DFT results

PbCd3S3Se (R3m, #160) by PBEsol+D3(BJ) => hole mass (harmonic mean over directions) 0.415 m_e
ScVFe2C (P4/mmm, #123) by OFR2 => density of states within about 0.2 eV of the Fermi level 1.206 states/eV per atom
SrCuO2 (Cmcm, #63), uniaxial [010] strain of -2% by DFT-LDA => density of states within about 0.2 eV of the Fermi level 0.743 states/eV per atom, largest spin moment on one atom 0.000 μB
NbSi5C6 (P-4m2) by r2SCAN meta-GGA => density 3.847 g/cm³, mean distance to the nearest neighbour 1.910 Å, lattice constant a 3.116 Å, lattice constant c 13.57 Å, mean distance from the Nb site to its 4 nearest neighbours 2.079 Å
CdSnAs2 (Ama2, #40), +1.5% biaxial strain parallel to (001) by PET-MAD-S 1.6 (machine-learned potential) => volume 29 Å³ per atom
Ba4N2S (Fd-3m, #227) by DFT (PBEsol) (remark: without LO-TO splitting) => highest zone-center phonon frequency 376 cm⁻¹
TiO2 (Fd-3m) by AM05 => theoretical band gap 3.3 eV [measured: TiO2 (anatase, I41/amd): band gap = 3.3 eV (approximate value)]
calcite-type InBO3, uniaxial [1-100] strain of +1% by PET-OMat-S (machine-learned potential) => volume 11 Å³ per atom [measured: unstrained InBO3 (R-3c): volume = 10.36 Å³/atom (296 K, diffraction)]
ordered Sc0.625Ga0.375N (C222, #21) by RPA@r²SCAN => energy relative to the P2/m order 8.985 meV/atom
C17H22B10 (P-1, #2), at 1 GPa by DD-RSH-CAM => theoretical band gap 3.5 eV
CaCu3InS4 (Ama2, #40) by AM05 => theoretical smallest direct gap 0.865 eV
Cr7Sn (Pm-3, #200), at the lattice parameters of Cr7Ge by DFT-LDA => density of states within about 0.2 eV of the Fermi level 0.814 states/eV per atom
BaTiP2 (R-3m), on the lattice of BaHfP2 by DFT (PBEsol) => bulk modulus 55 GPa
NaSrSb (P6_3/mmc, #194) by rSCAN => formation energy -0.9 eV per atom
Ba3ZnSe4 (R-3c) by r2SCAN meta-GGA => volume 33 Å³ per atom
CaMnAl6 (P4/mmm, #123) by DFT-LDA => net magnetic moment 0.3 μB per atom
HfFePtSi2 (I-4m2, #119), at the lattice parameters of HfFeNiSi2 by r²SCAN-L => theoretical band gap 0.0 eV
YAgAl (P6_3/mmc, #194), at the lattice parameters of YZnAl by r2SCAN meta-GGA => density of states within about 0.2 eV of the Fermi level 0.600 states/eV per atom
YScTl2Se4 (P2/m, #10) by PET-OMat-S (machine-learned potential) => shear modulus (Hill average) 22.96 GPa, Young's modulus (Hill average) 57.87 GPa, Poisson's ratio (Hill average) 0.260, longitudinal speed of sound in a polycrystal 3.341 km/s, transverse speed of sound in a polycrystal 1.902 km/s, elastic Debye temperature 207.1 K
AlIn2GaP3Sb (Pm), +0.8% biaxial strain in the (001) plane by r2SCAN meta-GGA => volume 25 Å³ per atom
Sr2CuH6 (P-3m1, #164) by SevenNet-0 (machine-learned potential) => shear modulus (Hill average) 20.81 GPa, Young's modulus (Hill average) 54.86 GPa, elastic constant C11 101.8 GPa, elastic constant C12 44.60 GPa, elastic constant C13 26.70 GPa, elastic constant C33 67.82 GPa
AgGa6Sn (Cmmm, #65), ordered, space group P4/mmm by BEEF-vdW => density of states within about 0.4 eV of the Fermi level 0.377 states/eV per atom
C5H5Cl3Ti (P21/m), at 1 GPa by r2SCAN meta-GGA => theoretical band gap 2.8 eV
zircon-type YVO4 by WC => theoretical smallest direct gap 2.900 eV [measured: band gap = 3.5 eV]
ZrNbMnFe (F-43m, #216) by SG4 => lowest optical phonon at the zone centre (negative if imaginary) 218.6 cm⁻¹
cubic perovskite CaNbO3 (Pm-3m, #221) by DFT (PBEsol) => volume 13 Å³ per atom
ordered MgCu2Si0.5Ge0.5S3Se (Cm, #8) by DFT (PBEsol) => mean electron effective mass 0.20 electron masses
Sr3Al2O6 (R-3c) by MACE-MPA-0 (machine-learned potential) (remark: without LO-TO splitting) => highest zone-center phonon frequency 860 cm⁻¹
NbNiSi (Pnma, #62) by BEEF-vdW => volume 14 Å³ per atom
C10H20MgO12 (P-1, #2) by r²SCAN+D3(BJ) (remark: doubtful) => hole mass (harmonic mean over directions) 4.361 m_e
C6H14N2Te10 (P-1, #2) by HSE06+D3(BJ) (remark: without LO-TO splitting) => highest zone-center phonon frequency 3050 cm⁻¹
Al4NP2As (Pmm2, #25) by r2SCAN meta-GGA (remark: doubtful) => mean electron effective mass 0.26 electron masses